DFT results

Sr2In2O5 (space group C2/m) by HSEsol -> calculated smallest direct gap 3.393 eV
ScAgTe2 (space group P2/m) by vdW-DF3-opt1 -> calculated smallest direct gap 0.653 eV
Y2Sc2AlN5 (space group C2/m), (110) surface, 12.1 Å film by r²SCAN+rVV10 -> calculated smallest direct gap 0.921 eV
ordered SnS0.2Se0.8 (space group C2/m), (100) surface plane, 6.0 Å thick film by HSE06 hybrid DFT -> calculated smallest direct gap 1.231 eV
Pb2Sn4S3Se3 (space group P2/m), (110) surface, 10.8 Å film by HSE06 hybrid DFT -> calculated smallest direct gap 0.747 eV
KAg2VO4 (space group I-42m) by HISS -> calculated smallest direct gap 3.758 eV
LaBiTe (space group Pnma) by HSE06 hybrid DFT -> calculated smallest direct gap 0.793 eV
Ca2MgS3 (space group P-3m1) by PBEsol+D3(BJ) -> calculated smallest direct gap 3.242 eV
HgGa2Se2 (space group C2/m) by GW (G0W0 from r²SCAN) -> calculated smallest direct gap 2.275 eV
RhSbO4 (space group P21/c), (010) surface plane, 4.6 Å thick film by HSE06 hybrid DFT -> calculated smallest direct gap 2.613 eV
Pb6Se5Te (space group P-3m1), (10-10) surface plane, 3.8 Å thick film by HSE06 hybrid DFT -> calculated smallest direct gap 1.328 eV
diamond cubic Si (space group Fd-3m), (311) surface plane, d_slab = 9.8 Å, hydrogen termination by HISS -> calculated smallest direct gap 2.515 eV [experimental value: bulk Si (Fd-3m): smallest direct gap 3.4 eV (300 K)]
ordered Si0.5Ge0.5 (space group Pnnm), (001) surface plane, d_slab = 7.9 Å, hydrogen termination by DFT (PBEsol) -> calculated smallest direct gap 1.126 eV
RbAuS2 (space group Cmcm), (100) surface plane, 11.4 Å thick film by HSE06 hybrid DFT -> calculated smallest direct gap 2.031 eV
RbBi2Br7 (space group P-1) by r2SCAN meta-GGA -> calculated smallest direct gap 3.283 eV
Li2PdBr6 (space group P-31m), sheet, 1 layer by HSE06+D3 -> calculated smallest direct gap 2.422 eV
Ba3MgGe2 (space group Ibam), (010) surface, 7.7 Å film by HISS -> calculated smallest direct gap 0.498 eV
Ba2InPbP, slab model of the (010) surface, thickness ≈ 10 Å, indices referred to the ordered cell by HSEsol -> calculated smallest direct gap 0.449 eV
HfS2 (space group R-3m), sheet, 2 layers by optB88-vdW -> calculated smallest direct gap 2.052 eV
Hg2Zn2SeTe3 (space group P3m1), (11-20) surface plane, 6.6 Å thick film by HSEsol -> calculated smallest direct gap 2.090 eV
HfTiNiSi2 (space group I-4m2), (100) surface plane, 3.8 Å thick film by r2SCAN meta-GGA (remark: doubtful: the gap is so narrow that the bands may be crossed or inverted) -> calculated smallest direct gap 0.170 eV
In5P4Sb (space group Cm) by HSE06 hybrid DFT -> calculated smallest direct gap 0.724 eV
ordered PbS0.25Se0.75 (space group C2/m), (010) surface plane, 6.4 Å thick film by HSE06 hybrid DFT (remark: doubtful) -> calculated smallest direct gap 0.860 eV
Ag2CdGeSe3Te (space group Cm) by HSE06 hybrid DFT -> calculated smallest direct gap 0.698 eV, hole mass (harmonic mean over directions) 0.240 m_e
Ag2SnTe3 (space group Cmc21), (110) surface plane, 6.7 Å thick film by HSE06 hybrid DFT -> calculated smallest direct gap 1.789 eV
InGaNAs (space group Cm), (010) surface, 7.4 Å film by r²SCAN+rVV10 -> calculated smallest direct gap 0.319 eV
MgCdSSe (space group Cm), (010) surface plane, 6.3 Å thick film by HISS -> calculated smallest direct gap 3.690 eV
PbFAt (space group P4/nmm) by DFT (PBEsol) -> calculated smallest direct gap 1.432 eV
wurtzite CdTe (space group P63mc), (10-10) surface, 11.9 Å film by DFT-LDA -> calculated smallest direct gap 1.202 eV [experimental value: CdTe (P63mc): band gap 1.47 eV (film, UV-Vis absorption)]
LaCoO3 (space group Pnma) by HSE06 hybrid DFT -> calculated smallest direct gap 2.665 eV [experimental value: LaCoO3 (R-3c): band gap 0.3 eV]
MgY2HfO6 (space group P21/c), (010) surface plane, 11.3 Å thick film by HISS -> calculated smallest direct gap 5.380 eV
BaI4 (space group P-1), (100) surface plane, 17.2 Å thick film by HSE06 hybrid DFT -> calculated smallest direct gap 2.414 eV